Calculated properties

We ran GGA-PBE on TaSiCSn [Pmm2] (remark: doubtful) and found that its DOS near E<sub>F</sub> (about ±0.2 eV) is 0.543 states/eV per atom.

We ran GFN1-xTB (tight binding) on WMo3S8 [P-6m2] (remark: doubtful: it relaxed to a cell whose proportions differ from the given one's by over 8%) and found that its c<sub>13</sub> is 12.27 GPa, its c<sub>33</sub> is 82.77 GPa, its c<sub>44</sub> is 7.83 GPa and its ν<sub>VRH</sub> is 0.291.

We ran MACE-MPA-0 (machine-learned potential) on Fe<sub>2</sub>Pt<sub>3</sub>Co<sub>3</sub> [P4mm] (remark: without LO-TO splitting) and found that its ω<sub>max</sub>(Γ) is 224 cm-1.

When Sr<sub>2</sub>HfSnO<sub>6</sub> [C2/m] is calculated with GGA-PBE, the lattice parameter along the a axis is 10.02 Å, the unit-cell edge length b is 5.802 Å, the unit cell dimension c is 5.819 Å, the density is 6.853 g/cm^3, the mean nearest-neighbour (NN) spacing is 2.170 Å and the lattice angle β of the conventional cell is 125.5 °.

We ran SevenNet-l3i5 (machine-learned potential) on ordered W<sub>0.5</sub>Mo<sub>0.5</sub>O<sub>3</sub> [P4/nmm] (+1% biaxial strain in the (001) plane) and found that its strain energy per atom is 3.547 meV per atom and its mean biaxial stress (tension positive) is 3.919 GPa.

We ran GGA-PBEsol on GaAlPAs [R3m] (-1% biaxial strain in the (11-20) plane) and found that its lattice parameter along the a axis is 3.910 Å, its unit cell dimension c is 19.08 Å, its density is 3.962 g/cm^3, its mean nearest-neighbour (NN) spacing is 2.370 Å, its minimum first-shell distance around Ga is 2.348 Å and its longest Ga–X distance (X = first-shell neighbor) is 2.422 Å.

We ran rev-vdW-DF2 on CdSn3S4 [P4mm] and found that its E<sub>f</sub> is -0.41 eV atom⁻¹.

When SnSiO4 [I41md] (+1% uniaxial strain along [001]) is calculated with MACE-MPA-0 (machine-learned potential), the strain energy per atom is 1.320 meV per atom and the σ (uniaxial, tension positive) is 4.066 GPa.

We ran r²SCAN on Pd and found that its DOS near E<sub>F</sub> (about ±0.2 eV) is 2.077 states/eV per atom, its average band velocity magnitude at E<sub>F</sub> is 2.879 10⁵ m/s, its isotropically averaged Drude plasma energy is 7.285 eV and its ρ × λ (directional average) is 4.469 10⁻¹⁶ Ω m². As measured, it has a plasma energy of 5.5 eV.

We ran LDA on GaBN<sub>2</sub> [P-62m] (at 2 GPa) and found that its m<sub>e</sub>* is 0.31 m0.

We ran PBE+D3(BJ) on TiW<sub>2</sub>NbS<sub>8</sub> [P3m1] (+1% biaxial strain in the (0001) plane) and found that its DOS near E<sub>F</sub> (about ±0.4 eV) is 0.305 states/eV per atom, its strain energy per atom is 2.618 meV per atom and its mean biaxial stress (tension positive) is 2.532 GPa.

We ran MACE-MPA-0+D3(BJ) (machine-learned potential) on layered hexagonal AlN [P6<sub>3</sub>/mmc] (at 10 GPa) and found that its mean atomic volume is 9.3 Å^3/atom. Experiment gives AlN (P63mc) at ambient pressure a volume of 10.43 Å³/atom (diffraction).

We ran MS2 on BPO<sub>4</sub> [P1] (remark: doubtful: it includes the strain energy of another functional's geometry) and found that its total-energy difference E − E(ordered P3121) is 100.3 meV per atom.

When ordered Ba<sub>0.5</sub>Ca<sub>0.5</sub>TiO<sub>3</sub> [Pmm2] is calculated with GGA-PBEsol (remark: doubtful: it includes the strain energy of another functional's geometry), the E<sub>f</sub> is -3.20 eV atom⁻¹.

We ran GGA-PBE on TaNbTe5 [Pm] and found that its DOS near E<sub>F</sub> (about ±0.2 eV) is 0.721 states/eV per atom.

When PdTa<sub>2</sub>S<sub>2</sub>Se<sub>4</sub> [C2/m] (+2% biaxial strain in the (010) plane) is calculated with LDA, the DOS near E<sub>F</sub> (about ±0.2 eV) is 0.195 states/eV per atom.